Calculated properties

CdBe3Se2Te2 (Pm) was studied in DFT-PBEsol, where its density equals 5.167 g/cm³, its mean distance to the nearest neighbour equals 2.325 Å, its lattice constant a equals 6.899 Å, its lattice constant b equals 3.950 Å, its lattice constant c equals 6.933 Å and its β of the conventional cell equals 110.0 °.
KNaIn7 (P3m1) was studied in DFT-PBE, where its density equals 5.294 g/cm³, its mean distance to the nearest neighbour equals 3.194 Å, its lattice constant a equals 6.817 Å, its lattice constant c equals 6.748 Å and its mean distance from the In site to its first shell of neighbours equals 3.307 Å.
ZrTa8AlC6 (P-6m2) was studied in DFT-PBEsol, where its density equals 13.04 g/cm³, its mean distance to the nearest neighbour equals 2.283 Å, its lattice constant a equals 3.112 Å, its lattice constant c equals 24.86 Å and its mean distance from the Zr site to its 12 nearest neighbours equals 3.136 Å.
Within DFT-PBEsol, Ca2ZrTiO6 (Fm-3m) is found to have a density of 4.189 g/cm³, a mean distance to the nearest neighbour of 2.116 Å, a lattice constant a of 7.936 Å and a shortest distance from Ti to another atom of 1.929 Å.
CdZn3Se2Te2 (Pm) was studied in DFT (r2SCAN), where its density equals 5.559 g/cm³, its mean distance to the nearest neighbour equals 2.534 Å, its lattice constant a equals 5.964 Å, its lattice constant b equals 4.226 Å, its lattice constant c equals 8.552 Å and its β of the conventional cell equals 90.25 °.
As measured, Mn3Si (low temperature form, Fm-3m) has a density of 6.71 g/cm³ (pycnometry). trimanganese silicide (Pm-3m) was studied in DFT-PBEsol, where its density equals 7.230 g/cm³, its mean distance to the nearest neighbour equals 2.502 Å, its lattice constant a equals 3.538 Å and its mean distance from the Mn site to its 12 nearest neighbours equals 2.502 Å.
Within DFT (r2SCAN), SnSiGe2O8 (C2/m) (33% unlike-species pairs, C2/m ordering) is found to have a density of 6.022 g/cm³, a mean distance to the nearest neighbour of 1.843 Å, a lattice constant a of 12.54 Å, a lattice constant b of 5.830 Å, a lattice constant c of 8.897 Å and a β of the conventional cell of 134.6 °.
As measured, Eu2CuO4 (I4/mmm) has a = 3.903, c = 11.903 Å (T', ceramic, sintered 1000 C, argon annealed 875 C). T′-phase Eu2CuO4 was studied in DFT-PBE, where its density equals 7.723 g/cm³, its mean distance to the nearest neighbour equals 2.163 Å, its lattice constant a equals 3.922 Å, its lattice constant c equals 12.06 Å and its mean distance from the Eu site to its 4 nearest neighbours equals 2.314 Å.
When SiO2 (P42/mnm) is measured, the density is 4.28 g/cm³ (stishovite, calculated from X-ray cell) and a = 4.18, c = 2.668 Å (rutile type, single crystal, single-crystal XRD). stishovite (silica) (P42/mnm) was studied in DFT-PBEsol, where its density equals 4.227 g/cm³, its mean distance to the nearest neighbour equals 1.768 Å, its lattice constant a equals 4.194 Å, its lattice constant c equals 2.683 Å and its mean distance from the Si site to its 6 nearest neighbours equals 1.783 Å.
Within DFT-PBE, BiVO3 (R3m) is found to have a density of 7.893 g/cm³, a mean distance to the nearest neighbour of 2.014 Å, a lattice constant a of 5.638 Å, a lattice constant c of 7.060 Å and a mean distance from the V site to its 6 nearest neighbours of 2.020 Å.
Within DFT-PBEsol, Ge5Si7 (Cm) is found to have a density of 3.676 g/cm³, a mean distance to the nearest neighbour of 2.373 Å, a lattice constant a of 20.28 Å, a lattice constant b of 3.912 Å, a lattice constant c of 6.759 Å and a β of the conventional cell of 109.4 °.
Fe3Ag3Sb2 (P4mm) was studied in DFT-PBEsol, where its density equals 9.488 g/cm³, its mean distance to the nearest neighbour equals 2.648 Å, its lattice constant a equals 3.969 Å, its lattice constant c equals 8.161 Å and its mean distance from the Fe site to its first shell of neighbours equals 2.677 Å.
Measurements on Fe (Fm-3m) find a density of 7.65 g/cm³ (γ, fcc, high-temperature phase) and a = 3.647 Å (γ, fcc, above 912 C). Within DFT-PBE, fcc Fe (Fm-3m) (remark: not the ground state) is found to have a density of 8.790 g/cm³, a mean distance to the nearest neighbour of 2.462 Å, a lattice constant a of 3.482 Å and a mean distance from the Fe site to its 12 nearest neighbours of 2.462 Å.
Experimentally, CdV2O6 (C2/m) has a density of 4280 kg/m³. cadmium metavanadate (Fm-3m) was studied in DFT (r2SCAN), where its density equals 5.077 g/cm³, its mean distance to the nearest neighbour equals 1.936 Å, its lattice constant a equals 7.404 Å and its mean distance from the Cd site to its 12 nearest neighbours equals 2.618 Å.
LiNbCl3 (P63/mmc) was studied in DFT-PBEsol, where its density equals 2.502 g/cm³, its mean distance to the nearest neighbour equals 2.344 Å, its lattice constant a equals 7.741 Å, its lattice constant c equals 5.274 Å and its mean distance from the Cl site to its first shell of neighbours equals 2.294 Å.
Within rev-vdW-DF2, Ga4P3 (R-3m) is found to have a density of 4.999 g/cm³, a mean distance to the nearest neighbour of 2.506 Å, a lattice constant a of 3.692 Å, a lattice constant c of 31.39 Å and a mean distance from the Ga site to its first shell of neighbours of 2.561 Å.
ordered Mg0.5Zn0.5Se (R-3m) was studied in DFT-PBE, where its density equals 5.100 g/cm³, its mean distance to the nearest neighbour equals 2.707 Å, its lattice constant a equals 3.850 Å, its lattice constant c equals 18.84 Å and its mean distance from the Mg site to its 6 nearest neighbours equals 2.751 Å.
As measured, Bi4GeTe7 (P-3m1) has a density of 7.638 g/cm³ (trigonal, calculated from lattice parameters) and a = 4.36 Å (GeSb4Te7 type, trigonal). Within r2SCAN+rVV10, Bi4GeTe7 (P-3m1) is found to have a density of 7.426 g/cm³, a mean distance to the nearest neighbour of 3.062 Å, a lattice constant a of 4.364 Å, a lattice constant c of 24.43 Å and a mean distance from the Bi site to its 6 nearest neighbours of 3.159 Å.
AuCuO (Cmme) was studied in DFT (LDA), where its density equals 10.68 g/cm³, its mean distance to the nearest neighbour equals 1.882 Å, its lattice constant a equals 6.019 Å, its lattice constant b equals 6.846 Å, its lattice constant c equals 4.173 Å and its mean distance from the Au site to its 2 nearest neighbours equals 2.023 Å.
Experimentally, SiC (P63mc) has a density of 3.2 g/cm³ (α (6H)) and a = 3.073, c = 15.118 Å (6H). 6H-SiC (P63mc) was studied in DFT-PBEsol, where its density equals 3.216 g/cm³, its mean distance to the nearest neighbour equals 1.886 Å, its lattice constant a equals 3.081 Å, its lattice constant c equals 15.12 Å and its shortest distance from Si to another atom equals 1.885 Å.
Within DFT (r2SCAN), ZrNbN2 (P-1) is found to have a density of 7.779 g/cm³ and a mean distance to the nearest neighbour of 2.229 Å.
Within DFT-PBEsol, SrFI (P63/mmc) is found to have a density of 5.109 g/cm³, a mean distance to the nearest neighbour of 2.774 Å, a lattice constant a of 4.203 Å, a lattice constant c of 9.923 Å and a mean distance from the I site to its 12 nearest neighbours of 3.470 Å.
Within DFT (LDA), HfSnO4 (Pm) is found to have a density of 9.170 g/cm³ and a mean distance to the nearest neighbour of 2.029 Å.
Within PBE+D3(BJ), Cu2Au2O5 (P-3m1) is found to have a density of 9.901 g/cm³, a mean distance to the nearest neighbour of 2.148 Å, a lattice constant a of 3.264 Å, a lattice constant c of 10.93 Å and a mean distance from the Cu site to its 6 nearest neighbours of 2.189 Å.
WSeO6 (P4/mmm) was studied in DFT-PBE, where its density equals 5.504 g/cm³, its mean distance to the nearest neighbour equals 1.882 Å, its lattice constant a equals 3.796 Å, its lattice constant c equals 7.512 Å and its mean distance from the Se site to its 6 nearest neighbours equals 1.883 Å.
TiNb7N8 (P2/m) was studied in DFT-PBEsol, where its density equals 8.153 g/cm³, its mean distance to the nearest neighbour equals 2.153 Å, its lattice constant a equals 5.330 Å, its lattice constant b equals 3.063 Å, its lattice constant c equals 10.27 Å and its β of the conventional cell equals 100.2 °.
GaBAsSb (R3m) was studied in DFT-PBE, where its density equals 5.665 g/cm³, its mean distance to the nearest neighbour equals 2.282 Å, its lattice constant a equals 3.338 Å, its lattice constant c equals 25.27 Å and its mean distance from the B site to its 4 nearest neighbours equals 2.116 Å.
Within DFT (r2SCAN), Cs2Sn2Cl3Br3 (Pmm2) is found to have a density of 3.742 g/cm³, a mean distance to the nearest neighbour of 2.956 Å, a lattice constant a of 5.703 Å, a lattice constant b of 8.141 Å, a lattice constant c of 8.119 Å and a mean distance from the Sn site to its 6 nearest neighbours of 2.868 Å.
Within DFT-PBE, BaCaHg2O4 (P4/mmm) is found to have a density of 7.703 g/cm³, a mean distance to the nearest neighbour of 2.383 Å, a lattice constant a of 4.468 Å, a lattice constant c of 6.938 Å and a mean distance from the Hg site to its 4 nearest neighbours of 2.234 Å.
Within DFT-PBEsol, ordered GaSb0.25As0.75 (P3m1) is found to have a density of 5.378 g/cm³, a mean distance to the nearest neighbour of 2.478 Å, a lattice constant a of 4.073 Å, a lattice constant c of 13.44 Å and a mean distance from the Sb site to its 4 nearest neighbours of 2.585 Å.
Within DFT-PBEsol, Zn2AsBr (P3m1) is found to have a density of 4.748 g/cm³, a mean distance to the nearest neighbour of 2.434 Å, a lattice constant a of 4.104 Å, a lattice constant c of 6.847 Å and a mean distance from the Zn site to its first shell of neighbours of 2.497 Å.
As measured, Cs3Bi (Fm-3m) has a density of 4.92 g/cm³ (β) and a = 9.31 Å (BiF3 type). cesium bismuthide (Fm-3m) was studied in DFT (r2SCAN), where its density equals 4.899 g/cm³, its mean distance to the nearest neighbour equals 4.059 Å, its lattice constant a equals 9.375 Å and its mean distance from the Cs site to its 8 nearest neighbours equals 4.059 Å.